DFT results

Formula  Space group  System  observed  Functional  Average volume per atom [Å3/atom]
Zr2TaC  R-3m  -  -  r2SCAN meta-GGA  17
rhombohedral Sb2Se2S  R-3m  -  -  r2SCAN meta-GGA  27
cubic Ba2InTaO6 (barium indium tantalate)  Fm-3m  -  -  r2SCAN0  14
tetragonal PbCaTe2  I4_1/amd  -  -  r2SCAN meta-GGA  34
half-Heusler SnPtZr  -  -  -  r2SCAN meta-GGA  22
monoclinic Zn2Zr4O  C2/m  -  -  r2SCAN meta-GGA  18
KAgSe  P4/nmm  -  volume 25.84 Å³/atom (diffraction)  r2SCAN+rVV10  25
orthorhombic KNdC2O6  Pmn2_1  -  -  r2SCAN+rVV10  13
orthorhombic IrZrSi  Pnma  -  -  r2SCAN meta-GGA  16
delafossite ScAgO2  R-3m  -  -  HSE06 hybrid DFT  14
tetragonal TiZr2O6  P4_2/mnm  -  -  HSE06 hybrid DFT  12
tetragonal TaCuAg2Te4  P-42m  -  -  HSEsol  30
orthorhombic SiS2  Ibam  -  volume 24.96 Å³/atom (diffraction)  r2SCAN+rVV10  24
monoclinic MoLuO4  P2/c  NM calculation  -  r2SCANh  12
orthorhombic Sc3As2S  Immm  -  -  r2SCAN+rVV10  19
tetragonal AlMg2CuTe4  I-42m  -  -  r2SCAN+rVV10  30
orthorhombic SbAsSe3  Pnma  -  -  r2SCAN+rVV10  26
Tb4GeSi3  Pmm2  -  -  r2SCAN meta-GGA  22
double perovskite TaNdSr2O6  -  -  volume 14.67 Å³/atom (diffraction)  r2SCAN meta-GGA  15
monoclinic Nb2Ti2C3  C2/m  -  -  r2SCAN meta-GGA  12
orthorhombic Bi4Th3Sr  Cmmm  -  -  r2SCAN+rVV10  35
Sr2Au3In4  P-62m  -  -  r2SCAN meta-GGA  25
ZnBeTe2  P-4m2  -  -  r2SCAN+rVV10  25
Si2Se  Cmce  -  -  r2SCAN meta-GGA  21